Within r²SCAN, ErPdCu4 in F-43m is found to have an average volume per atom of 14.1 Å3/atom. Mg2CdBe2Te5 in C2 was studied in r²SCAN+rVV10, where its enthalpy of formation equals -0.67 eV per atom. Within r²SCAN+rVV10, PbCdI4 in P2_1/c, No. 14 is found to have a compression modulus of 13 GPa. EuCo5P3 in Cmcm, No. 63 was studied in r²SCAN, where its compression modulus equals 175 GPa. Within HSE06, Zn2TiO4 in R-3 is found to have an enthalpy of formation of -2.25 eV per atom. Experiment gives Zn2TiO4 (Fd-3m) a formation enthalpy of -1650 kJ/mol (298 K, experimental value quoted from Kubaschewski's tables). Hg4Ti2Te3S in P-3m1, No. 164 was studied in r²SCAN, where its enthalpy of formation equals -0.55 eV per atom. Within HSE06, Hg2SiO4 in Fddd, No. 70 is found to have an average volume per atom of 15.1 Å3/atom. The (112) surface of AgBiF4 in I41/amd was studied in r²SCAN, where its ionization potential (IP) equals 6.48 eV. KW2O4F5 in P2/c, No. 13 was studied in G0W0@r²SCAN, where its theoretical smallest vertical QP gap minus fundamental QP gap (G₀W₀ without e–h interaction) equals 1.03 eV. CsYSc3Ru3Sn in I-4m2, No. 119 was studied in r²SCAN, where its theoretical density equals 6.04 g cm⁻³, its ΔE vs. competing phases equals 133 meV per atom, its cohesive energy equals 4.78 eV per atom and its N(E_F) equals 0.68 per eV per atom. Within HSE06+D3, RbH3C4O4Cl4 in P-1, No. 2 is found to have a theoretical smallest direct band-gap energy E_g,dir of 5.84 eV, a theoretical energy gap including spin-orbit interaction of 5.78 eV, a theoretical density of 2.25 g cm⁻³ and a ΔE vs. competing phases of 183 meV per atom. ThIrAlH2 in P6_3/mmc, No. 194 was studied in r²SCAN, where its enthalpy of formation equals -0.73 eV per atom. NaHf2Ta2Al13Si in P4/nmm, No. 129 was studied in PBEsol, where its enthalpy of formation equals -0.31 eV per atom. V3ReFeSb in Amm2 was studied in r²SCAN, where its shear modulus G equals 67 GPa and its Young's modulus (Y) equals 172 GPa. Within r²SCAN, Mn3NiGe3 in Pnma, No. 62 is found to have an enthalpy of formation of -0.18 eV per atom. Within r²SCAN, KNbO3 in P2/c, No. 13 is found to have an enthalpy of formation of -2.74 eV per atom. When KNbO3 (orthorhombic perovskite, Amm2) is measured, the formation enthalpy is -1336 kJ/mol (powder, 298 K, oxide melt solution calorimetry with thermochemical cycle). Zr7MoB16 in P6/mmm, No. 191 was studied in r²SCAN, where its compression modulus equals 250 GPa. Within r²SCAN, KLaFe2Co2As4 in P-4m2, No. 115 is found to have a theoretical E_gap of 0.00 eV. Within r²SCAN, GaVO4 in P4_2/nmc, No. 137 is found to have a magnetization M of 0.00 μB per atom. Within PBEsol, MoPd in P4/nmm, No. 129 is found to have an average volume per atom of 14.8 Å3/atom. B2 FeCo was studied in r²SCAN with the RPA's correction, where its RPA-corrected average energy of a set of vacancies equals 1.74 eV. The (201) surface of Cu2O in C2/m was studied in r²SCAN+U (remark: perhaps lowered by a distortion), where its surface formation energy equals 0.76 J/m2. Mo3Zn2N in P4_132, No. 213 (slab: large) was studied in r²SCAN (remark: +0.89 eV and +1.59 eV on other faces), where its C adsorption energy (r2SCAN) equals 0.71 eV. Ni4SnSb12 in Im-3, No. 204 was studied in r²SCAN, where its average volume per atom equals 23.3 Å3/atom. Within r²SCAN+rVV10, K2SbOF5 in P4nc is found to have an enthalpy of formation of -2.65 eV per atom. LiMg7Hg7TcSe8S8 in Pm, No. 6 was studied in r²SCAN+rVV10, where its average volume per atom equals 25.1 Å3/atom. Within r²SCAN, PbSnO2F4 in P-1 is found to have an enthalpy of formation of -1.98 eV per atom. Within r²SCAN, Vac_N× in UZrN2 in R-3m, No. 166 is found to have a total magnetic moment change ΔM upon vacancy formation of 0.84 μ_B. KNa2SbSe3 in P213 was studied in r²SCAN+rVV10, where its average volume per atom equals 27.7 Å3/atom. Mg4CoIr6P6 in Im-3m was studied in r²SCAN (remark: the magnetic order is undecided), where its maximum atomic magnetic moment μ_max equals 1.45 μ_B, its net magnetization equals 0.07 T and its unsigned degree of spin polarisation at E_F equals 14 %. CsTeO3F in P2_1/c, No. 14 was studied in r²SCAN+rVV10, where its enthalpy of formation equals -1.70 eV per atom. Within r²SCAN+rVV10, Zr6ZnSb in Fm-3m, No. 225 is found to have an average volume per atom of 21.0 Å3/atom.